Simulation summary

- SnZrHf2Se8 in I-42m: HSE06@PBE calculated smallest direct gap 1.662 eV
- SnSi3C2Ge2 in P3m1: rev-vdW-DF2 volume 16 Å³ per atom
- HgKSb in P63mc: WC calculated band gap 0.0 eV [experimental value: HgKSb (P63/mmc): band gap 0.2 eV (roughly, an indirect gap, at 10 K, by angle-resolved photoemission, on a single crystal)]
- monoclinic sodium hydroxide in P21/m, +2.25% isotropic strain within the (010) plane: DFT-PBEsol (remark: without LO-TO splitting) top optical phonon 3674 cm⁻¹
- Cr2WNbN2 in P4/nmm, P4/nmm ordering, 50% unlike pairs: DFT-PBE volume 11 Å³ per atom
- PdCo4Fe5 in P4/mmm, +1% isotropic strain within the (001) plane: DFT (LDA) density of states within about 0.2 eV of the Fermi level 0.824 states/eV per atom, spin polarisation near the Fermi level -66.22 %, largest spin moment on one atom 2.801 μB
- Sn3Si5 in C2/c: DFT (LDA) hole mass (harmonic mean over directions) 0.191 m_e
- epsilon-indium monoselenide, -2.4% isotropic strain within the (0001) plane: HSE06@PBE calculated band gap 1.4 eV [experimental value: unstrained InSe (P-6m2): band gap 1.31 eV (4 K, near-band-edge photoluminescence peak)]
- Sb3GaSe4Te2, sheet, ε_biax = -0.5% in plane: HSE06@PBE (remark: doubtful: the k-points may have missed a band edge, or a crossing of bands) calculated band gap 0.9 eV
- LuYSi2O7 in C2, pressurized to 6 GPa: WC calculated band gap 4.8 eV
- NiCo3 in Pm-3m: DFT-PBEsol density 9.417 g/cm³, mean distance to the nearest neighbour 2.449 Å, lattice constant a 3.463 Å, mean distance from the Ni site to its 12 nearest neighbours 2.449 Å
- MnCl2 (manganese chloride) in C2/m, applied [100]–[010] shear of +2.25%: DFT (LDA) net moment 0.0 μB per atom
- MoCrO6 in Pm: PBE+D3(BJ) energy of formation -1.8 eV per atom
- SnSi7 in P-43m: PET-OMat-S (machine-learned potential) lowest optical phonon at the zone centre (negative if imaginary) 97.62 cm⁻¹
- Nb2O5 in Pmmn, +1% uniaxial strain along [001]: CHGNet 0.3.0 (machine-learned potential) volume 15 Å³ per atom [experimental value: unstrained Nb2O5 (C2/c): volume 11.91 Å³/atom (diffraction)]
- alpha-titanium, biaxially strained by -2.4% in the (0001) plane, cell otherwise fixed: DFT-PBE lowest optical phonon at the zone centre (negative if imaginary) 127.0 cm⁻¹
- AlB3N4 in C2/m, pressurized to 2 GPa: PBE+D3 calculated band gap 2.1 eV
- MoS2 (molybdenum disulphide), sheet, ε_biax = -2.4% in plane: DFT-PBE lowest optical phonon at the zone centre (negative if imaginary) 282.1 cm⁻¹
- Ge9Si in R3m, +1.2% isotropic strain within the (0001) plane: DFT (LDA) lattice constant a 4.008 Å, lattice constant c 48.22 Å, density 5.062 g/cm³, mean distance to the nearest neighbour 2.427 Å, shortest distance from Ge to its first shell of neighbours 2.386 Å, longest distance from Ge to its first shell of neighbours 2.448 Å
- 3C-silicon carbide in F-43m, -1% [001] uniaxial strain: SCAN volume 10 Å³ per atom [experimental value: unstrained SiC (F-43m): volume 10.35 Å³/atom (diffraction)]
- Ga3P2N in Cc, +2% [100] uniaxial strain: HSE06@PBE calculated band gap 1.8 eV
- Al4P2AsSb in P-42m: DFT-PBE lowest optical phonon at the zone centre (negative if imaginary) 87.23 cm⁻¹
- TiLa2PbO6 in R-3: DFT-HSE06 calculated smallest direct gap 3.229 eV
- YAl2N3 in P-3m1: HSEsol calculated band gap 1.6 eV
- MoH in P42/mmc: DFT-PBEsol (remark: without LO-TO splitting) top optical phonon 1610 cm⁻¹
- ZnCdSe2 in P3m1: DFT-PBEsol volume 25 Å³ per atom
- AlGaInP3 in Cm, -3% [010] uniaxial strain: DFT-r2SCAN hole mass (harmonic mean over directions) 0.286 m_e, energy relative to the unstrained cell 8.143 meV/atom, uniaxial stress, positive in tension -3.984 GPa
- MnCaF4 in I4/mcm, +1.2% isotropic strain within the (001) plane: DFT-PBE strain normal to the (001) plane -0.574 %
- Pd3Pt2Fe3 in P-4m2: EAM (force field) bulk modulus 215 GPa
- NiPdSi2 in P21/m, +1.5% isotropic strain within the (001) plane: DFT-PBEsol density of states within about 0.4 eV of the Fermi level 0.290 states/eV per atom, energy relative to the unstrained cell 5.867 meV/atom, mean in-plane stress, positive in tension 4.671 GPa
- AlInO3 in R32, +2% isotropic strain within the (10-10) plane: DFT-PBEsol volume 11 Å³ per atom
- Ag2Sb in P4/nmm: PET-OMat-S (machine-learned potential) volume 22 Å³ per atom